Calculated properties

We ran HSE06 on Cs2TlVSe4 in I-42m (-2.25% uniaxial strain along [110], other dimensions held) and found that its calculated E_gap is 2.6 eV.

We ran rVV10 on BaAl2PtAu in I4mm and found that its electronic density of states near the Fermi level (within about 0.2 eV) is 0.583 states/eV per atom.

When NiSi2 in Pnnm (fixed PtSi2 cell) is calculated with HSE06, the electronic density of states near the Fermi level (within about 0.2 eV) is 0.286 states/eV per atom.

When LiRhSe2 in P-3m1 is calculated with r2SCAN, the calculated smallest direct gap is 0.938 eV.

When PtSi4C4Sn in P3m1 (under biaxial strain of +1.5% in the (11-20) plane) is calculated with PBEsol, the lowest q = 0 optical phonon frequency ν_opt (minus sign if imaginary) is 51.88 1/cm.

When NiAlCu2 in I-4m2 is calculated with MACE-MPA-0 (machine-learned potential), the formation energy is -0.3 eV/atom.

When Nb3Ru in Immm is calculated with rSCAN, the electronic density of states near the Fermi level (within about 0.2 eV) is 0.579 states/eV per atom and the Fermi-surface average of vF is 5.368 10⁵ m/s.

When CdRuPdIn in F-43m (on the lattice of MgRuPdIn) is calculated with HISS+SOC, the electronic density of states near the Fermi level (within about 0.2 eV) is 0.297 states/eV per atom and the Fermi-surface average of vF is 7.410 10⁵ m/s.

We ran r2SCAN on ScHf5 in P-62m and found that its electronic density of states near the Fermi level (within about 0.4 eV) is 0.758 states/eV per atom and its maximum zone-centre vibrational frequency of the computational cell is 214.2 1/cm.

When InGa2Sb3 in I-4m2 (1 GPa) is calculated with PBEsol (remark: without LO-TO splitting), the ω_max(Γ) is 214 1/cm.

We ran PBEsol on CsAg2I3 in Immm and found that its atomic volume is 37 Å^3/atom. Experimentally, CsAg2I3 (Pnma) has a volume of 39.52 Å³/atom (diffraction).

We ran PBEsol on CsK3H4 in I4/mmm ((001)-plane biaxial strain: +2.4%, cell clamped out of plane) (remark: without LO-TO splitting) and found that its ω_max(Γ) is 683 1/cm.